| Formula | Symmetry | Case | Functional | Remark | Result | experiment |
|---|---|---|---|---|---|---|
| orthorhombic NiGe | Pnma | +0.8% biaxial strain in the (010) plane | PBEsol | - | density of states N(E) averaged over approximately EF ± 0.2 eV 0.311 states/eV per atom; strain energy 0.556 meV/atom; ⟨σ∥⟩ (tension positive) 0.804 GPa | - |
| Al5P2As2Bi | R3m | - | PET-OMAD-S (machine-learned potential) | - | lowest q = 0 optical phonon frequency ν_opt (minus sign if imaginary) 36.04 cm^-1 | - |
| RuNi3Al4 | P4/mmm | - | MACE-MPA-0 (machine-learned potential) | - | elastic constant C44 106.8 GPa; Hill-averaged Poisson ratio 0.288; polycrystalline longitudinal elastic wave velocity vl 6.713 km/s; transverse acoustic velocity vT in polycrystalline form 3.663 km/s; elastic Debye temperature θD 524.4 K | - |
| 1T-PtS2 | P-3m1 | at 4.5 GPa | r2SCAN+D3(BJ) | - | computed VBM–CBM gap 0.0 eV | PtS2 (P-3m1) at ambient pressure: band gap 0.95 eV |
| 2H-Ag | - | - | r²SCAN | - | lowest q = 0 optical phonon frequency ν_opt (minus sign if imaginary) 64.02 cm^-1 | - |
| Al3Pd2Y | No. 191 | +1.5% biaxial strain in the (10-10) plane | r²SCAN | - | lowest q = 0 optical phonon frequency ν_opt (minus sign if imaginary) 119.9 cm^-1 | - |
| ZnMg4O5 | No. 139 | - | HSE06 | - | computed Eg^dir 5.488 eV | - |
| GaAl4N5 | Imm2 | - | SCAN | - | computed VBM–CBM gap 3.7 eV | - |
| NiRhCoAl | No. 47 | - | HSE06 | doubtful: it relaxed to a cell whose proportions differ from the given one's by over 8% | net magnetic moment μ 0.7 μB per atom | - |
| LuAlO3 | P21/m | - | PBEsol | - | computed VBM–CBM gap 3.8 eV | - |
| Li3TaO4 | C2/m | -1% biaxial strain in the (001) plane | PET-MAD-S 1.6 (machine-learned potential) | - | volume 9 A^3/atom | unstrained Li3TaO4 (C2/c): volume 9.43 Å³/atom (293 K, diffraction) |
| SnTi2S6 | C2/m | on the lattice of SnTi2Se6 | rVV10 | - | computed VBM–CBM gap 0.6 eV | - |
| CuAg3 | No. 139 | - | PBEsol | - | K0 128 GPa | - |
| N | No. 63 | - | HSE06+D3 | doubtful: two programs disagree under rev-vdW-DF2 | cell length a 4.684 Å | - |
| Ti2NbGa | Fm-3m | - | PET-OMat-S (machine-learned potential) | - | lowest q = 0 optical phonon frequency ν_opt (minus sign if imaginary) 158.5 cm^-1 | - |
| InRbO2 | No. 160 | - | r²SCAN | doubtful | directional harmonic mean hole mass ⟨1/mh*⟩⁻¹ 1.887 m_0 | - |